YNiGa6 (P4/mmm, no. 123) by DFT-r2SCAN → bulk modulus 93 GPa
Cu(OH)Cl (P21/c, no. 14) by r2SCAN+rVV10 → bulk modulus 52 GPa [lab value: bulk modulus = 49.2 GPa (monoclinic Phase-I, powder, 300 K, high-pressure synchrotron XRD)]
NdRuSi (P4/nmm, no. 129) by DFT-r2SCAN → bulk modulus 85 GPa
SrSnO3 (C2/m) by DFT-r2SCAN → bulk modulus 114 GPa
Ba2ZnSbP (P21/m, no. 11) by r2SCAN+rVV10 → bulk modulus 34 GPa
BiTaO4 (P-1, no. 2) by DFT-r2SCAN → bulk modulus 102 GPa
YBiO2F2 (P-4m2) by DFT-r2SCAN → bulk modulus 132 GPa
C18H12N2NiS2 (P21/c) by r2SCAN+rVV10 → bulk modulus 17 GPa